DFT results

Ba4PdO6 [#167], +2.4% biaxial strain in the (10-10) plane / MACE-MPA-0 (machine-learned potential) / mean atomic volume: 19 Å^3/atom
cubic LaAlO3 [Pm-3m], -2% uniaxial strain along [001] / PBE+D3 / mean atomic volume: 11 Å^3/atom [experiment: unstrained LaAlO3 (Pm-3m): volume = 11.11 Å³/atom (diffraction)]
Li2MgMn3O8 [#166], -2.4% uniaxial strain along [0001] / DFT (PBEsol) / mean atomic volume: 10 Å^3/atom
Y2TaNbO8 [#5], -2.25% biaxial strain in the (100) plane / DFT (PBEsol) / mean atomic volume: 12 Å^3/atom
Sm3Co7C2 [#194] / DFT (PBE) / mean atomic volume: 13 Å^3/atom
CsCrP2Se7 [#5], at 1 GPa / DFT (PBE) / mean atomic volume: 29 Å^3/atom
InAlN2 [#166] / DFT (PBEsol) / mean atomic volume: 10 Å^3/atom
SnAl2 [#180] / DFT (PBEsol) / mean atomic volume: 20 Å^3/atom
Li5TiP3 [#15] / DFT (PBE) / mean atomic volume: 17 Å^3/atom
CSi2O6 [#21] / DFT (PBE) / mean atomic volume: 12 Å^3/atom
Ag4TeO5 [#2], +2% biaxial strain in the (010) plane / SevenNet-l3i5 (machine-learned potential) / mean atomic volume: 15 Å^3/atom
Al3PAs2 [#156] / MACE-MPA-0 (machine-learned potential) / mean atomic volume: 22 Å^3/atom
AuTe2I [#51], +0.5% uniaxial strain along [001] / DFT (PBE) / mean atomic volume: 32 Å^3/atom [experiment: unstrained AuTe2I (Pmma): volume = 30.24 Å³/atom (diffraction)]
L10 PdZn / DFT (PBE) / mean atomic volume: 14 Å^3/atom [experiment: volume = 14.06 Å³/atom (diffraction)]
Li3Ru3PdO8 [#166] / PET-OMat-S (machine-learned potential) / mean atomic volume: 10 Å^3/atom
HfZrS4 [#115] / vdW-DF / mean atomic volume: 22 Å^3/atom
MgZn5O6 [#8] / DFT-LDA / mean atomic volume: 12 Å^3/atom
SnGe2Te3 [#164] / PET-OMat-S (machine-learned potential) / mean atomic volume: 29 Å^3/atom
Pb4C3Ge [P-4m2], +1.5% biaxial strain in the (001) plane / PET-OMAD-S (machine-learned potential) / mean atomic volume: 21 Å^3/atom
SnSi7 [#115] / SCAN / mean atomic volume: 22 Å^3/atom
CoPdNiSi6 [#44], +1.6% uniaxial strain along [010] / MACE-MPA-0 (machine-learned potential) / mean atomic volume: 14 Å^3/atom
Bi2O2S [I4/mmm] / CHGNet 0.3.0 (machine-learned potential) / mean atomic volume: 18 Å^3/atom
In4P3As [P-4m2] / DFT (PBE) / mean atomic volume: 27 Å^3/atom
Ce2SnSiO8 [#119] / DFT (PBE) / mean atomic volume: 14 Å^3/atom
GaAl3N4 [#215], -1.6% biaxial strain in the (001) plane / PET-OMat-S (machine-learned potential) / mean atomic volume: 11 Å^3/atom
19H-silicon carbide / MACE-MPA-0 (machine-learned potential) / mean atomic volume: 11 Å^3/atom [experiment: volume = 10.34 Å³/atom (diffraction)]
Al6N5P [#156] / DFT (r2SCAN) / mean atomic volume: 12 Å^3/atom
HfZr2WBr12 [#166] / DFT-LDA / mean atomic volume: 34 Å^3/atom
LaScAl2O6 [#44] / MACE-MPA-0 (machine-learned potential) / mean atomic volume: 11 Å^3/atom
PbCdS2 [I4/mcm], at 6 GPa / DFT (PBE) / mean atomic volume: 21 Å^3/atom
In2PSb [#156] / DFT (PBEsol) / mean atomic volume: 30 Å^3/atom
ZrTiN2 [#10], +1.2% uniaxial strain along [001] / DFT (r2SCAN) / mean atomic volume: 11 Å^3/atom